Relaxed structures from a DFT study of W on As's site in As2Te3 (C2/m)

They can include metastable forms and reference structures, such as a clean host or a free molecule. Learned potentials proposed many of the starting structures, and made any amorphous part.

A periodic cell (As39Te60W, charge -2, atomic moments summing to 0.8 μB), relaxed in r2SCAN+rVV10:
100
Lattice="-14.6132 0 -0.0479 -6.4507 10.0542 -9.9761 -6.4507 -10.0542 -9.9761" pbc="T T T"
Te -14.818 0.003 -19.608
As -17.369 0.017 -18.545
Te -19.944 0.028 -17.073
Te -12.665 2.056 -17.121
Te -12.619 -2.034 -16.998
Te -16.45 -2.016 -16.616
Te -23.749 -0.008 -16.601
Te -16.394 2.018 -16.632
As -11.651 4.061 -15.663
As -11.507 -4.074 -15.563
As -18.83 2.041 -15.602
As -18.868 -2.007 -15.545
As -11.523 -0.095 -15.455
As -22.17 2.323 -14.528
As -15.24 -4.081 -14.442
As -15.113 -0.001 -14.38
As -15.065 4.008 -14.349
As -22.713 -1.403 -13.729
Te -10.228 -6.055 -13.351
Te -17.66 -4.06 -13.351
Te -17.552 0.037 -13.368
Te -9.971 1.928 -13.381
Te -17.502 4.039 -13.337
Te -10.22 6.056 -13.331
Te -10.709 -1.983 -13.216
Te -14.071 -6.036 -12.92
Te -14.17 -2.058 -12.855
Te -13.96 1.98 -12.875
Te -21.251 4.229 -12.937
Te -13.991 6.039 -12.854
Te -21.336 -4.099 -12.833
Te -21.095 0.57 -12.761
W -9.07 -0.17 -11.818
As -16.69 -2.028 -11.493
As -9.348 -8.074 -11.394
As -16.667 -6.085 -11.399
As -9.206 -4.13 -11.399
As -16.582 2.05 -11.367
As -9.295 4.034 -11.43
As -16.615 6.043 -11.39
As -9.332 8.023 -11.354
Te -11.584 -0.023 -10.499
Te -19.267 -1.954 -10.359
Te -11.803 3.981 -10.361
Te -11.889 -8.049 -10.321
Te -19.202 -6.069 -10.329
Te -11.869 -4.055 -10.316
Te -19.088 2.106 -10.268
Te -19.121 6.024 -10.284
Te -11.865 8.026 -10.282
Te -8.368 1.818 -9.888
Te -8.36 -1.967 -9.839
Te -15.67 -8.036 -9.67
Te -8.367 -6.028 -9.653
Te -15.719 -4.014 -9.731
Te -15.657 -0.046 -9.724
Te -15.586 4.047 -9.661
Te -8.343 6.013 -9.632
Te -15.653 8.066 -9.648
As -18.265 -3.978 -8.682
As -10.866 -2.042 -8.666
As -10.821 1.905 -8.696
As -10.937 -6.004 -8.591
As -18.187 0.015 -8.638
As -10.883 6.012 -8.557
As -18.243 -8.046 -8.538
As -18.095 4.074 -8.511
As -18.18 8.066 -8.531
Te -6.262 -3.973 -7.177
Te -13.512 -2.018 -7.179
Te -6.217 0.052 -7.158
Te -13.494 1.979 -7.211
Te -13.495 -6.008 -7.141
Te -6.13 3.996 -7.14
Te -13.478 6.023 -7.119
Te -17.351 -5.978 -6.701
Te -9.966 -4.024 -6.673
Te -17.336 -2.007 -6.708
Te -9.964 -0.029 -6.662
Te -17.246 1.985 -6.656
Te -9.94 3.999 -6.647
Te -17.233 6.097 -6.601
As -12.415 -3.985 -5.659
As -5.172 -1.98 -5.677
As -12.427 -0.006 -5.696
As -12.399 3.969 -5.667
As -5.075 2.008 -5.606
As -15.931 -3.867 -4.424
As -8.656 -2.018 -4.383
As -15.951 0.02 -4.404
As -8.696 1.974 -4.412
As -15.904 4.056 -4.383
Te -11.093 -2.027 -3.355
Te -11.128 1.975 -3.377
Te -3.791 -0.013 -3.334
Te -14.866 -1.952 -2.866
Te -7.58 -0.007 -2.879
Te -14.892 1.98 -2.909
As -10.197 0.002 -1.395
Te -12.727 -0.008 -0.319

A periodic cell (As39Te60W, charge +2, atomic moments summing to 0.8 μB), relaxed in r2SCAN+rVV10:
100
Lattice="-14.6132 0 -0.0479 -6.4507 10.0542 -9.9761 -6.4507 -10.0542 -9.9761" pbc="T T T"
Te -14.805 -0.018 -19.598
As -17.373 -0.043 -18.529
Te -12.664 -1.984 -17.097
Te -19.946 -0.054 -17.089
Te -12.578 1.99 -16.999
Te -16.431 -2.053 -16.631
Te -23.686 -0.111 -16.641
Te -16.427 1.954 -16.617
As -11.667 -4.055 -15.665
As -18.868 -2.08 -15.596
As -11.495 -0.042 -15.562
As -18.861 1.968 -15.583
As -11.522 4 -15.489
As -22.356 2.359 -14.659
As -15.114 -4.117 -14.405
As -15.102 3.978 -14.367
As -15.004 -0.044 -14.344
As -22.383 -1.756 -13.803
Te -17.533 -4.077 -13.353
Te -17.469 -0.071 -13.375
Te -17.552 3.983 -13.376
Te -10.202 -6.039 -13.278
Te -9.957 1.806 -13.269
Te -10.209 6.051 -13.293
Te -10.27 -2.012 -13.13
Te -21.286 4.169 -12.994
Te -14.013 -6.089 -12.892
Te -14.034 5.985 -12.866
Te -14.01 -2.067 -12.828
Te -14.042 1.978 -12.801
Te -21.313 -4.044 -12.724
Te -21 0.321 -12.446
W -8.946 -0.192 -11.614
As -16.663 1.952 -11.483
As -9.329 -8.117 -11.358
As -16.593 -6.097 -11.413
As -16.552 -2.071 -11.447
As -9.29 4.046 -11.399
As -16.625 6.017 -11.445
As -9.319 8.048 -11.367
As -9.353 -4.227 -11.306
Te -11.524 -0.034 -10.421
Te -19.292 1.936 -10.425
Te -19.165 6.034 -10.364
Te -11.867 -8.083 -10.296
Te -19.119 -6.085 -10.28
Te -11.874 -4.076 -10.257
Te -19.149 -2.087 -10.346
Te -11.812 3.975 -10.333
Te -11.856 8.001 -10.3
Te -8.374 1.863 -9.776
Te -15.613 -8.092 -9.688
Te -15.618 -4.054 -9.69
Te -8.311 -2.029 -9.73
Te -15.653 -0.021 -9.714
Te -15.655 4.002 -9.715
Te -8.339 6.011 -9.669
Te -15.655 8.001 -9.702
Te -8.35 -6.102 -9.616
As -18.168 -3.966 -8.685
As -18.181 -0.007 -8.654
As -18.201 8.073 -8.656
As -18.126 -8.131 -8.586
As -10.842 -2.048 -8.571
As -10.854 1.963 -8.616
As -18.11 4.158 -8.569
As -10.881 6.013 -8.572
As -10.899 -6.112 -8.524
Te -13.471 -2.032 -7.169
Te -6.234 -0.028 -7.177
Te -13.491 1.971 -7.177
Te -6.239 4.02 -7.183
Te -13.48 -6.077 -7.124
Te -13.476 5.975 -7.133
Te -6.15 -4.107 -7.044
Te -17.299 -1.971 -6.668
Te -17.33 1.997 -6.684
Te -17.342 6.01 -6.711
Te -9.973 -4.062 -6.618
Te -9.948 -0.037 -6.643
Te -9.918 3.984 -6.624
Te -17.166 -6.064 -6.501
As -12.41 -0.019 -5.669
As -5.178 1.99 -5.682
As -12.388 3.952 -5.652
As -12.421 -4.031 -5.627
As -5.126 -1.995 -5.625
As -15.931 -3.859 -4.419
As -8.657 -2.064 -4.418
As -15.934 0.06 -4.399
As -8.653 1.96 -4.423
As -15.917 4.052 -4.349
Te -11.09 -2.031 -3.38
Te -11.076 1.979 -3.37
Te -3.769 0.016 -3.319
Te -14.858 -1.925 -2.873
Te -7.576 -0.056 -2.901
Te -14.855 2.031 -2.874
As -10.123 -0.035 -1.474
Te -12.69 0.037 -0.347

A periodic cell (As19Te30W, charge +3), relaxed in HSE06:
50
Lattice="-0.8559 0 9.9521 7.3066 -10.0542 0.0239 7.3066 10.0542 0.0239" pbc="T T T"
Te 5.482 -1.95 0.201
Te 5.479 1.952 0.196
Te 5.358 -6.12 0.357
Te 12.64 -0.001 0.447
Te 5.366 6.12 0.354
As 10.138 -3.837 1.368
As 10.129 3.838 1.365
As 3.104 -2.217 1.539
As 10.124 0.001 1.451
As 3.098 2.227 1.524
Te 7.291 -0.003 2.5
Te 7.394 -4.081 2.661
Te 7.389 4.078 2.661
Te 7.668 -8.044 2.879
Te 7.673 8.041 2.876
Te 3.681 -4.052 3.459
Te 10.717 -2.003 3.465
Te 3.827 -0.006 3.471
Te 10.714 1.998 3.462
Te 3.681 4.043 3.457
As 8.186 -1.996 4.084
As 8.184 1.991 4.083
As 8.487 -6.014 4.34
As 8.485 6.009 4.339
As 1.389 -0.001 4.364
As 5.113 -2.103 5.559
As 5.12 2.101 5.566
As 5.34 -6.095 5.782
As 12.735 0.004 5.824
As 5.341 6.098 5.776
Te 10.152 -3.994 6.641
Te 10.244 0 6.568
Te 10.151 3.995 6.647
Te 2.757 -1.942 6.727
Te 2.76 1.938 6.724
Te 6.265 -4.02 7.11
Te 5.945 -0.003 7.116
Te 6.265 4.024 7.11
Te 6.322 -8.063 7.342
Te 6.321 8.066 7.338
As 3.561 -4.245 8.548
As 3.573 4.247 8.545
As 10.93 -1.889 8.582
W 3.563 -0.003 8.571
As 10.931 1.889 8.587
Te 8.389 -1.971 9.588
Te 8.388 1.961 9.587
Te 8.442 -6.024 9.715
Te 1.335 -0.006 9.723
Te 8.435 6.024 9.717

A periodic cell (As19Te30W, charge +2, net moment 1 μB), relaxed in HSE06:
50
Lattice="-0.8559 0 9.9521 7.3066 -10.0542 0.0239 7.3066 10.0542 0.0239" pbc="T T T"
Te 5.443 -1.982 0.241
Te 5.428 1.929 0.214
Te 5.342 -6.096 0.389
Te 5.328 6.109 0.354
Te 12.632 0.022 0.468
As 10.087 -3.82 1.343
As 3.017 -2.17 1.443
As 10.112 3.923 1.385
As 10.124 0.054 1.48
As 3.023 1.947 1.507
Te 7.309 -0.001 2.552
Te 7.359 4.052 2.661
Te 7.455 -4.125 2.75
Te 7.582 8.03 2.841
Te 7.64 -8.07 2.908
Te 3.623 -4.056 3.354
Te 3.769 -0.041 3.42
Te 10.754 -1.968 3.48
Te 10.734 2.036 3.451
Te 3.809 4.032 3.566
As 8.241 -1.991 4.13
As 8.211 2.002 4.107
As 1.333 -0.053 4.331
As 8.465 6.01 4.28
As 8.577 -6.091 4.397
As 4.943 2.365 5.381
As 5.282 -2.188 5.702
As 5.38 -6.111 5.822
As 5.233 6.181 5.764
As 12.694 0.016 5.857
Te 10.204 0.023 6.607
Te 10.188 3.996 6.633
Te 10.072 -3.953 6.694
Te 2.844 -1.97 6.701
Te 2.71 1.938 6.699
Te 6.195 4.093 7.008
Te 6.01 -0.092 7.131
Te 6.309 -4.096 7.26
Te 6.316 -8.073 7.382
Te 6.269 8.078 7.358
W 3.676 -0.025 8.476
As 3.574 -4.229 8.561
As 10.901 -1.886 8.6
As 10.897 1.916 8.616
As 3.505 4.238 8.577
Te 8.347 -1.946 9.617
Te 8.367 1.969 9.604
Te 8.404 6.011 9.627
Te 1.308 0.045 9.686
Te 8.397 -6.02 9.763

A periodic cell (As19Te30W, charge +1, net moment 2 μB), relaxed in HSE06:
50
Lattice="-0.8559 0 9.9521 7.3066 -10.0542 0.0239 7.3066 10.0542 0.0239" pbc="T T T"
Te 5.409 -1.974 0.247
Te 5.427 1.918 0.239
Te 5.366 -6.08 0.39
Te 5.358 6.077 0.358
Te 12.655 0.023 0.47
As 10.119 -3.854 1.341
As 2.947 -2.063 1.419
As 10.165 3.984 1.444
As 10.156 0.067 1.474
As 3 1.955 1.482
Te 7.328 -0.012 2.555
Te 7.464 -4.12 2.712
Te 7.405 4.062 2.667
Te 7.565 8.041 2.831
Te 7.615 -8.052 2.879
Te 3.678 -4.092 3.378
Te 3.746 -0.039 3.415
Te 10.779 -2.004 3.471
Te 10.754 1.993 3.474
Te 3.802 4.016 3.525
As 8.268 -2.01 4.114
As 8.232 1.988 4.108
As 1.3 -0.027 4.3
As 8.527 6.021 4.266
As 8.592 -6.072 4.352
As 5.041 2.278 5.381
As 5.291 -2.167 5.687
As 5.361 -6.088 5.822
As 5.259 6.14 5.75
As 12.674 0.014 5.853
Te 10.197 -0.003 6.636
Te 10.111 -3.976 6.693
Te 2.853 -1.981 6.681
Te 2.766 1.927 6.668
Te 10.181 3.986 6.651
Te 6.235 4.054 7.012
Te 6.038 -0.033 7.056
Te 6.312 -4.078 7.264
Te 6.287 8.066 7.329
Te 6.316 -8.062 7.354
W 3.684 0.012 8.443
As 3.592 -4.17 8.588
As 10.921 -1.888 8.615
As 10.893 1.966 8.614
As 3.542 4.215 8.567
Te 8.382 -1.967 9.621
Te 8.389 1.987 9.628
Te 8.413 -6.036 9.708
Te 1.251 0.01 9.709
Te 8.413 6.01 9.656

A periodic cell (As19Te30W, net moment 1 μB), relaxed in HSE06 with forces of up to 0.14 eV/Å left:
50
Lattice="-0.8559 0 9.9521 7.3066 -10.0542 0.0239 7.3066 10.0542 0.0239" pbc="T T T"
Te 5.465 1.823 0.079
Te 5.442 -2.038 0.208
Te 5.357 6.052 0.308
Te 5.311 -6.105 0.426
Te 12.595 -0.005 0.398
As 10.155 -4.044 1.371
As 2.98 -2.041 1.368
As 10.104 -0.006 1.446
As 3.09 1.862 1.355
As 10.125 4.023 1.509
Te 7.402 4.061 2.64
Te 7.474 -4.112 2.709
Te 7.389 -0.042 2.656
Te 7.615 -8.085 2.769
Te 7.554 8.09 2.767
Te 3.793 -0.085 3.347
Te 3.791 4.043 3.339
Te 3.654 -4.068 3.352
Te 10.845 -1.993 3.409
Te 10.81 2.016 3.441
As 8.301 2.02 4.122
As 8.627 -6.1 4.226
As 8.374 -2.058 4.169
As 1.349 -0.023 4.227
As 8.488 6.057 4.2
As 5.35 2.393 5.558
As 5.135 6.214 5.667
As 12.541 0.065 5.767
As 5.337 -6.016 5.851
As 5.063 -1.815 6.384
Te 10.077 0.031 6.612
Te 2.986 1.854 6.605
Te 10.136 4.002 6.63
Te 10.007 -4.018 6.651
Te 2.49 -2.02 6.708
Te 6.276 4.301 7.101
Te 6.378 0.551 7.159
Te 6.159 8.125 7.23
Te 6.255 -8.082 7.279
Te 6.242 -4.147 7.477
W 3.936 -0.259 8.191
As 3.582 4.114 8.519
As 10.82 -1.955 8.587
As 10.763 1.907 8.586
As 3.552 -4.293 8.656
Te 1.492 -0.04 9.49
Te 8.44 -6.1 9.649
Te 8.3 1.988 9.644
Te 8.342 -2.027 9.659
Te 8.345 5.975 9.693

A periodic cell (As19Te30W, charge -1, net moment 2 μB), relaxed in HSE06:
50
Lattice="-0.8559 0 9.9521 7.3066 -10.0542 0.0239 7.3066 10.0542 0.0239" pbc="T T T"
Te 5.463 1.826 0.076
Te 5.452 -2.059 0.219
Te 5.347 6.052 0.29
Te 5.317 -6.101 0.424
Te 12.6 -0.023 0.399
As 10.152 -4.047 1.336
As 2.982 -2.059 1.362
As 10.113 -0.003 1.445
As 3.091 1.846 1.362
As 10.13 4.026 1.51
Te 7.476 -4.111 2.722
Te 7.411 -0.033 2.687
Te 7.424 4.071 2.678
Te 7.659 -8.088 2.77
Te 7.571 8.072 2.833
Te 3.802 4.058 3.329
Te 3.693 -4.073 3.362
Te 10.866 -2.001 3.383
Te 3.818 -0.073 3.352
Te 10.833 2.004 3.445
As 8.332 2.015 4.138
As 8.645 -6.098 4.217
As 8.408 -2.062 4.172
As 8.542 6.056 4.247
As 1.375 -0.028 4.262
As 5.319 2.37 5.518
As 5.076 6.214 5.652
As 12.516 0.068 5.788
As 5.308 -6.01 5.866
As 5.015 -1.804 6.368
Te 10.056 0.032 6.617
Te 2.955 1.871 6.572
Te 10.121 3.983 6.634
Te 9.962 -4.001 6.65
Te 2.443 -2.078 6.666
Te 6.236 4.284 7.048
Te 6.401 0.59 7.145
Te 6.134 8.106 7.223
Te 6.243 -8.072 7.29
Te 6.216 -4.108 7.46
W 3.941 -0.239 8.156
As 3.588 4.049 8.525
As 10.797 -1.964 8.559
As 10.783 1.956 8.614
As 3.572 -4.242 8.667
Te 1.493 -0.051 9.495
Te 8.438 -6.118 9.636
Te 8.322 -2.012 9.656
Te 8.318 2.016 9.67
Te 8.347 5.98 9.702

A periodic cell (As19Te30W, charge -2, net moment 1 μB), relaxed in HSE06 with forces of up to 0.11 eV/Å left:
50
Lattice="-0.8559 0 9.9521 7.3066 -10.0542 0.0239 7.3066 10.0542 0.0239" pbc="T T T"
Te 5.431 -1.892 0.054
Te 5.434 1.891 0.05
Te 5.408 -5.987 0.314
Te 12.672 -0.002 0.329
Te 5.41 5.992 0.308
As 2.992 -1.956 1.249
As 2.995 1.956 1.246
As 10.173 -0.001 1.364
As 10.271 -4.075 1.486
As 10.268 4.078 1.494
Te 7.528 -4.043 2.728
Te 7.526 4.042 2.726
Te 7.603 -8.075 2.778
Te 7.532 -0.002 2.756
Te 7.6 8.074 2.783
Te 3.833 -0.002 3.292
Te 3.77 -3.987 3.394
Te 11 -2.016 3.442
Te 10.997 2.018 3.445
Te 3.773 3.987 3.389
As 8.612 -6.091 4.217
As 8.528 -2.038 4.217
As 1.415 -0.001 4.212
As 8.524 2.036 4.214
As 8.61 6.089 4.221
As 5.024 -5.925 5.679
As 5.021 5.93 5.674
As 12.541 0.005 5.757
As 4.972 1.453 6.14
As 4.972 -1.473 6.154
Te 10.105 0.003 6.63
Te 9.913 -4.034 6.694
Te 2.404 -2.009 6.689
Te 2.411 2.004 6.694
Te 9.916 4.033 6.699
Te 6.082 -3.942 7.126
Te 6.077 3.94 7.108
Te 6.096 -7.97 7.186
Te 6.09 7.978 7.186
Te 6.817 0.007 7.618
W 3.918 -0.005 7.976
As 3.581 -4.079 8.535
As 3.59 4.075 8.533
As 10.847 -2.012 8.552
As 10.851 2.017 8.566
Te 1.466 -0.004 9.419
Te 8.394 -6.025 9.696
Te 8.355 -2.057 9.737
Te 8.362 2.06 9.742
Te 8.389 6.023 9.698

A periodic cell (As19Te30W, charge -3), relaxed in HSE06:
50
Lattice="-0.8559 0 9.9521 7.3066 -10.0542 0.0239 7.3066 10.0542 0.0239" pbc="T T T"
Te 5.458 -1.883 0.024
Te 5.462 1.885 0.026
Te 5.365 -5.997 0.316
Te 12.636 0.001 0.344
Te 5.368 6 0.314
As 3.032 -1.937 1.226
As 3.032 1.943 1.222
As 10.126 0 1.354
As 10.238 -4.084 1.485
As 10.233 4.088 1.486
Te 7.624 -8.054 2.804
Te 7.504 -4.067 2.778
Te 7.501 -0.004 2.796
Te 7.503 4.061 2.777
Te 7.622 8.055 2.802
Te 3.861 -0.003 3.264
Te 3.79 -3.999 3.394
Te 10.979 -2.023 3.432
Te 10.976 2.022 3.433
Te 3.795 3.996 3.395
As 8.517 -2.043 4.228
As 1.452 0.002 4.217
As 8.513 2.042 4.227
As 8.639 -6.106 4.252
As 8.635 6.109 4.251
As 5.004 -5.94 5.666
As 5.006 5.942 5.666
As 12.567 0.003 5.787
As 5.033 -1.457 6.174
As 5.032 1.451 6.171
Te 10.119 0.002 6.601
Te 9.89 -4.037 6.699
Te 2.398 -1.984 6.658
Te 2.396 1.977 6.656
Te 9.889 4.035 6.701
Te 6.076 -4.032 7.134
Te 6.079 4.032 7.131
Te 6.084 -7.961 7.211
Te 6.085 7.966 7.21
Te 6.856 -0.001 7.601
W 3.981 0 7.93
As 3.549 -4.077 8.497
As 3.557 4.075 8.5
As 10.845 -2.031 8.571
As 10.846 2.035 8.578
Te 1.526 -0.002 9.382
Te 8.369 -6.042 9.677
Te 8.343 -2.076 9.735
Te 8.342 2.07 9.736
Te 8.365 6.038 9.679

A periodic cell (As19Te30W, charge +1), relaxed in HSE06:
50
Lattice="-0.8559 0 9.9521 7.3066 -10.0542 0.0239 7.3066 10.0542 0.0239" pbc="T T T"
Te 5.465 -2.071 0.202
Te 5.472 1.819 0.152
Te 5.356 6.035 0.283
Te 5.3 -6.098 0.401
Te 12.596 -0.018 0.387
As 10.094 -3.99 1.229
As 2.959 -2.047 1.286
As 3.133 1.769 1.427
As 10.119 -0.093 1.496
As 10.155 4.143 1.539
Te 7.404 -0.116 2.673
Te 7.333 4.06 2.698
Te 7.507 -4.193 2.805
Te 7.533 8.093 2.846
Te 7.65 -8.138 2.932
Te 3.613 -4.115 3.311
Te 10.909 -2 3.422
Te 3.851 -0.169 3.366
Te 10.79 2.001 3.432
Te 3.866 4.063 3.494
As 8.295 1.986 4.117
As 8.435 -2.1 4.197
As 8.417 6.039 4.233
As 1.417 -0.085 4.327
As 8.617 -6.136 4.352
As 5.099 2.521 5.293
As 5.058 6.249 5.636
As 12.597 0.044 5.776
As 5.34 -6.065 5.851
As 5.206 -1.681 6.453
Te 10.11 -0.011 6.584
Te 2.952 1.821 6.626
Te 10.128 3.97 6.6
Te 9.948 -4.018 6.696
Te 2.68 -2.028 6.682
Te 6.183 4.231 6.942
Te 6.164 8.083 7.237
Te 6.202 -8.1 7.337
Te 6.526 0.735 7.4
Te 6.231 -4.203 7.479
W 4.069 -0.201 8.207
As 10.725 1.843 8.536
As 3.564 4.131 8.497
As 3.57 -4.292 8.579
As 10.873 -1.94 8.571
Te 1.561 -0.009 9.481
Te 8.326 -2.022 9.636
Te 8.162 1.787 9.561
Te 8.33 5.978 9.649
Te 8.444 -6.115 9.696

A periodic cell (As19Te30W, charge -1), relaxed in HSE06:
50
Lattice="-0.8559 0 9.9521 7.3066 -10.0542 0.0239 7.3066 10.0542 0.0239" pbc="T T T"
Te 5.434 1.819 0.084
Te 5.458 -1.993 0.199
Te 5.366 6.024 0.303
Te 5.391 -6.099 0.401
Te 12.598 -0.046 0.386
As 3.032 1.873 1.301
As 10.205 -4.108 1.414
As 3.006 -2.038 1.394
As 10.104 -0.017 1.416
As 10.184 4.056 1.518
Te 7.479 -4.102 2.704
Te 7.405 -0.029 2.696
Te 7.47 4.069 2.665
Te 7.588 -8.11 2.782
Te 7.563 8.081 2.784
Te 3.76 4.019 3.331
Te 3.706 -4.041 3.42
Te 10.862 -2.011 3.413
Te 3.803 -0.052 3.38
Te 10.877 2.001 3.467
As 8.366 2.026 4.135
As 8.597 -6.098 4.211
As 8.396 -2.066 4.18
As 1.351 -0.037 4.229
As 8.555 6.086 4.236
As 5.48 2.342 5.609
As 5.01 6.164 5.624
As 12.442 0.053 5.727
As 5.331 -6.06 5.82
As 4.878 -1.519 6.28
Te 10.006 0.027 6.644
Te 3.04 1.867 6.574
Te 9.899 -4.041 6.659
Te 10.14 3.991 6.663
Te 2.338 -2.071 6.857
Te 6.245 4.33 7.107
Te 6.076 8.082 7.129
Te 6.222 -8.142 7.255
Te 6.234 -4.097 7.264
Te 6.451 0.516 7.258
W 3.904 -0.249 8.149
As 3.579 4.058 8.508
As 3.694 -4.24 8.624
As 10.79 -1.974 8.575
As 10.794 1.935 8.588
Te 1.459 -0.076 9.505
Te 8.435 -6.117 9.642
Te 8.326 -2.026 9.676
Te 8.339 2.053 9.7
Te 8.43 5.976 9.715

A periodic cell (As19Te30W, charge -3, net moment 2 μB), relaxed in HSE06:
50
Lattice="-0.8559 0 9.9521 7.3066 -10.0542 0.0239 7.3066 10.0542 0.0239" pbc="T T T"
Te 5.41 -1.897 0.078
Te 5.412 1.895 0.074
Te 5.397 -5.971 0.32
Te 5.401 5.978 0.319
Te 12.665 -0.001 0.37
As 2.958 -1.967 1.246
As 2.962 1.965 1.248
As 10.153 -0.001 1.354
As 10.261 -4.071 1.467
As 10.257 4.075 1.47
Te 7.541 -8.048 2.731
Te 7.487 -4.065 2.708
Te 7.465 -0.003 2.71
Te 7.486 4.064 2.707
Te 7.537 8.045 2.738
Te 3.742 -0.001 3.288
Te 3.724 -3.994 3.393
Te 10.928 -2.014 3.439
Te 10.925 2.016 3.441
Te 3.727 3.995 3.391
As 1.308 0 4.135
As 8.566 -6.082 4.192
As 8.458 -2.032 4.168
As 8.455 2.031 4.165
As 8.565 6.082 4.197
As 5.134 -5.927 5.746
As 5.131 5.927 5.741
As 12.695 0 5.885
As 5.049 -1.401 6.173
As 5.048 1.386 6.162
Te 10.215 0.003 6.606
Te 9.992 -4.022 6.679
Te 2.465 -2.006 6.67
Te 2.473 2.005 6.676
Te 9.994 4.022 6.681
Te 6.113 -3.919 7.148
Te 6.113 3.918 7.134
Te 6.16 -7.915 7.262
Te 6.152 7.917 7.264
Te 6.845 0.005 7.678
W 3.93 -0.004 8.023
As 3.551 -4.045 8.487
As 3.559 4.043 8.488
As 10.877 -2.029 8.578
As 10.882 2.031 8.587
Te 1.472 -0.001 9.413
Te 8.368 -6.009 9.664
Te 8.363 -2.072 9.719
Te 8.37 2.076 9.72
Te 8.361 6.008 9.663

A periodic cell (As19Te30W, charge -3), relaxed in HSE06 with forces of up to 0.12 eV/Å left:
50
Lattice="-0.8559 0 9.9521 7.3066 -10.0542 0.0239 7.3066 10.0542 0.0239" pbc="T T T"
Te 5.361 -6.003 0.312
Te 5.366 6.007 0.309
Te 12.62 0.002 0.355
As 3.05 -1.947 1.212
As 3.051 1.952 1.208
As 10.111 -0.001 1.368
As 10.241 -4.094 1.491
As 10.235 4.099 1.492
Te 7.647 -8.067 2.818
Te 7.531 -4.078 2.811
Te 7.513 -0.006 2.827
Te 7.527 4.073 2.81
Te 7.644 8.069 2.816
Te 3.908 -0.002 3.261
Te 3.805 -4.008 3.388
Te 10.987 -2.021 3.433
Te 10.981 2.02 3.433
Te 3.813 4.004 3.39
As 1.499 0.002 4.21
As 8.667 -6.122 4.266
As 8.533 -2.046 4.253
As 8.528 2.042 4.251
As 8.661 6.126 4.264
As 4.988 -5.961 5.659
As 4.992 5.96 5.657
As 12.502 0.003 5.76
As 5.035 -1.448 6.167
As 5.034 1.445 6.166
Te 10.064 0.001 6.607
Te 9.875 -4.034 6.702
Te 2.392 -1.992 6.667
Te 2.393 1.989 6.663
Te 9.87 4.032 6.703
Te 6.066 -4.041 7.121
Te 6.07 4.039 7.119
Te 6.051 -7.973 7.194
Te 6.052 7.979 7.192
Te 6.853 -0.004 7.593
W 3.978 0.001 7.916
As 3.543 -4.082 8.461
As 3.553 4.08 8.466
As 10.826 -2.033 8.592
As 10.825 2.035 8.6
Te 1.555 -0.001 9.382
Te 8.372 -6.045 9.673
Te 8.367 6.043 9.672
Te 8.326 -2.075 9.752
Te 8.324 2.067 9.753
Te 4.599 -1.879 9.941
Te 4.604 1.883 9.945

A periodic cell (As19Te30W, net moment 3 μB), relaxed in HSE06:
50
Lattice="-0.8559 0 9.9521 7.3066 -10.0542 0.0239 7.3066 10.0542 0.0239" pbc="T T T"
Te 5.434 1.829 0.127
Te 5.44 -2.077 0.248
Te 5.381 6.022 0.29
Te 5.331 -6.102 0.4
Te 12.632 -0.006 0.399
As 10.168 -3.993 1.302
As 2.949 -2.072 1.365
As 3.061 1.874 1.419
As 10.152 -0.006 1.456
As 10.138 4.008 1.491
Te 7.431 -0.072 2.677
Te 7.417 4.029 2.666
Te 7.664 -8.076 2.84
Te 7.533 -4.138 2.768
Te 7.557 8.065 2.81
Te 3.645 -4.104 3.342
Te 10.911 -2.014 3.382
Te 3.807 -0.104 3.367
Te 10.832 1.982 3.439
Te 3.87 4.01 3.435
As 8.33 1.981 4.134
As 8.454 -2.07 4.184
As 8.496 6.032 4.226
As 8.684 -6.105 4.299
As 1.36 -0.05 4.27
As 5.236 2.314 5.45
As 5.126 6.146 5.68
As 5.304 -5.987 5.841
As 12.58 0.059 5.798
As 4.979 -1.774 6.261
Te 10.121 0.004 6.623
Te 2.911 1.858 6.582
Te 10.137 3.976 6.624
Te 10.013 -4.007 6.663
Te 2.428 -2.083 6.721
Te 6.243 4.162 7.043
Te 6.346 0.437 7.241
Te 6.174 8.076 7.247
Te 6.256 -8.034 7.299
Te 6.191 -3.992 7.403
W 3.867 -0.221 8.223
As 3.595 4.033 8.538
As 10.859 -1.968 8.574
As 10.803 1.954 8.591
As 3.574 -4.221 8.666
Te 1.437 -0.013 9.563
Te 8.316 1.965 9.632
Te 8.449 -6.111 9.661
Te 8.357 -2.036 9.662
Te 8.354 5.971 9.686

A periodic cell (As19Te30W, charge +3), relaxed in DD-RSH-CAM:
50
Lattice="-0.8559 0 9.9521 7.3066 -10.0542 0.0239 7.3066 10.0542 0.0239" pbc="T T T"
Te 5.489 -1.954 0.193
Te 5.486 1.956 0.188
Te 5.374 -6.126 0.36
Te 5.384 6.129 0.355
Te 12.654 -0.001 0.459
As 10.135 -3.852 1.372
As 10.124 3.85 1.369
As 3.069 -2.215 1.535
As 10.116 0.001 1.451
As 3.062 2.224 1.52
Te 7.268 -0.004 2.49
Te 7.381 -4.088 2.649
Te 7.374 4.087 2.647
Te 7.688 -8.047 2.888
Te 7.695 8.041 2.885
Te 3.699 -4.071 3.46
Te 10.715 -2.01 3.484
Te 3.86 -0.006 3.474
Te 10.714 2.007 3.482
Te 3.699 4.062 3.461
As 8.161 -1.999 4.095
As 8.159 1.995 4.092
As 8.493 -6.014 4.366
As 1.412 -0.001 4.402
As 8.49 6.007 4.366
As 5.09 -2.099 5.523
As 5.097 2.098 5.532
As 5.344 -6.094 5.762
As 12.758 0.004 5.809
As 5.345 6.098 5.757
Te 10.247 0.001 6.542
Te 10.137 -3.984 6.634
Te 10.134 3.986 6.64
Te 2.725 -1.949 6.74
Te 2.727 1.945 6.738
Te 6.256 -4.018 7.114
Te 5.951 -0.002 7.091
Te 6.256 4.022 7.114
Te 6.335 8.061 7.347
Te 6.334 -8.057 7.353
As 3.58 -4.235 8.548
As 3.591 4.237 8.546
As 10.941 -1.887 8.575
W 3.602 -0.004 8.557
As 10.941 1.888 8.58
Te 8.385 -1.975 9.589
Te 8.382 1.963 9.587
Te 8.42 -6.025 9.714
Te 1.363 -0.006 9.741
Te 8.416 6.025 9.719
